DFT results

Calculations on SrCaIrPtSn4 (space group Amm2) (+1% biaxial strain in the (001) plane) with r2SCAN+SOC yield a density of states N(E) averaged over approximately E_F ± 0.2 eV of 0.374 states/eV per atom.
Calculations on cubic WIrNi4 (space group F-43m, no. 216) (-1.5% isotropic strain within the (001) plane) with HSE03 yield a density of states N(E) averaged over approximately E_F ± 0.2 eV of 0.493 states/eV per atom.
Calculations on Ag2GeS2Te (space group Imm2) (+1.5% shear strain between [001] and [100]) with PET-MAD-S 1.6 (machine-learned potential) yield an energy difference ΔE with respect to the unstrained lattice of 0.367 meV atom⁻¹ and a τ_shear of 0.278 GPa.
Calculations on triclinic C12H4N2Se2 (space group P-1, no. 2) (constrained to the C12H4N2S2 lattice) with HSE06+D3 yield a computed electronic band gap of 1.17 eV.
With DFT-r2SCAN, we obtain for tetragonal PtInSi (space group P4/nmm, no. 129) ([110] axis strained uniaxially by +0.75%) a density of states N(E) averaged over approximately E_F ± 0.2 eV of 0.297 states/eV per atom, an energy difference ΔE with respect to the unstrained lattice of 0.337 meV atom⁻¹ and a longitudinal stress in uniaxial tension (+) or compression (−) of 0.619 GPa.
Calculations on tetragonal La5BiSe4 (space group I4/m, no. 87) with SG4 yield a density of states N(E) averaged over approximately E_F ± 0.2 eV of 0.538 states/eV per atom.
With DFT-HSE06, we obtain for CmPd3 (space group Pm-3m) (+1.5% uniaxial strain along [110]) a net magnetization of 0.00 μB per atom.
Calculations on tetragonal Sc3TaCo4 (space group P4/mmm, no. 123) with BEEF-vdW yield a density of states N(E) averaged over approximately E_F ± 0.2 eV of 0.895 states/eV per atom.
Calculations on monoclinic C7H8N4S (space group P21, no. 4) (-2% isotropic strain within the (001) plane) with HSE06+D3 yield a lattice parameter a of 4.324 Å, a length of lattice vector b of 5.207 Å, a unit-cell parameter c of 17.62 Å, a theoretical density of 1.512 g/cm³, a mean NN distance of 1.188 Å and a shortest H nearest-neighbour distance of 1.024 Å.
With HSEsol, we obtain for V6WSi (space group Pm-3) a density of states N(E) averaged over approximately E_F ± 0.2 eV of 0.469 states/eV per atom.
Calculations on triclinic C4H5N3Se (space group P-1, no. 2) (constrained to the C4H5N3S lattice) with HSE03+SOC yield a computed electronic band gap of 4.18 eV.
Calculations on tetragonal VIr (space group P4/mmm, no. 123) (constrained to the VCu lattice) with DFT-r2SCAN yield a θ_D from the mean sound velocity of 431.9 K.
With PBEsol+DMFT, we obtain for cubic perovskite TlNiF3 (remark: not the ground state) a computed electronic band gap of 4.50 eV.
With DFT-HSE06, we obtain for tetragonal Sc2FeIn4Sn2 (space group I4/mmm, no. 139) a density of states N(E) averaged over approximately E_F ± 0.2 eV of 0.320 states/eV per atom.
Calculations on tetragonal Mg2Zn2SeTe3 (space group P-4m2, no. 115) with DFT-HSE06 yield a computed direct gap E_g,dir of 2.561 eV and a median optical transition energy of 5.892 eV.
With DFT-PBEsol, we obtain for orthorhombic LuSe2 (space group Pmmn, no. 59) ([100] axis strained uniaxially by +1.5%) a lattice parameter a of 4.020 Å, a length of lattice vector b of 3.946 Å, a unit-cell parameter c of 8.052 Å, a theoretical density of 8.656 g/cm³ and a mean lateral strain ε_lat of -0.392 %.
Calculations on C3H6CrN2O6 (space group P21/m) (at 2 GPa) with r2SCAN+rVV10 yield a lowest zone-center optical phonon frequency (negative if imaginary) of 34.96 cm^-1.
With rVV10, we obtain for trigonal Hf4ZrS5Se5 (space group P3m1, no. 156) a volume of 24.3 Å^3/atom.
As measured, GeTe (R3m) has a shear modulus of 20 GPa (resonant ultrasound spectroscopy at room temperature). As measured, GeTe (rhombohedral, R3m) has a Young's modulus of 58.5 GPa (ceramic, 300 K, derived from ultrasonic sound velocities). Calculations on hexagonal GeTe (space group P63/mmc, no. 194) with DFT-PBEsol yield a density of states N(E) averaged over approximately E_F ± 0.2 eV of 0.181 states/eV per atom, a ⟨v_F⟩ of 6.530 10⁵ m/s, a polycrystalline shear modulus in the Voigt-Reuss-Hill approximation of 28.33 GPa, an E_Hill of 71.99 GPa, an elastic constant C11 of 71.89 GPa and an elastic constant C12 of 32.85 GPa.
With DFT-HSE06, we obtain for RuSb (space group Pnma) a density of states N(E) averaged over approximately E_F ± 0.2 eV of 0.604 states/eV per atom.
With r2SCAN+D3(BJ), we obtain for orthorhombic GaNbF8 (space group Cmmm, no. 65) (remark: doubtful) an electron effective mass m* of 6.20 m0.
Calculations on cubic ZrCu4Cd (space group F-43m, no. 216) with DFT-r2SCAN yield a bulk modulus K of 142 GPa.
Calculations on monoclinic TiNiAl6 (space group C2, no. 5) with DFT-PBEsol yield a density of states N(E) averaged over approximately E_F ± 0.4 eV of 0.416 states/eV per atom.
With DFT-r2SCAN, we obtain for Ca4AgPd3Zn2 (space group C2) a bulk modulus K of 63 GPa.
With HSEsol, we obtain for a sheet of Mo2S3Te a computed electronic band gap of 2.08 eV.
With DFT-HSE06, we obtain for rhombohedral BaBi2HfO6 (space group R3, no. 146) a volume of 16.4 Å^3/atom.
With DFT-PBEsol, we obtain for rhombohedral Ta4B3P (space group R-3m, no. 166) an E_f of -0.67 eV per atom.
With AM05, we obtain for orthorhombic La2OsFeSi4 (space group Amm2, no. 38) (remark: doubtful: it includes the strain energy of another functional's geometry) an E_f of -0.70 eV per atom.
Calculations on Ge3SiC4 (space group P-6m2) (+1% uniaxial strain along [11-20]) with GFN1-xTB (tight binding) (remark: doubtful: it relaxed to a cell whose proportions differ from the given one's by over 8%) yield a hole effective mass m_h* harmonically averaged over directions of 2.409 m0, an energy difference ΔE with respect to the unstrained lattice of 1.695 meV atom⁻¹ and a longitudinal stress in uniaxial tension (+) or compression (−) of 2.938 GPa.
Calculations on W2HfS2Se4 (space group P3m1) with rev-vdW-DF2 yield a density of states N(E) averaged over approximately E_F ± 0.2 eV of 0.157 states/eV per atom.
With DFT (LDA), we obtain for ScBiS3 (space group R3c) a hole effective mass m_h* harmonically averaged over directions of 0.959 m0.
With SevenNet-l3i5 (machine-learned potential), we obtain for CrMn2Al5 (space group I4/mmm) an E_f of -0.21 eV per atom.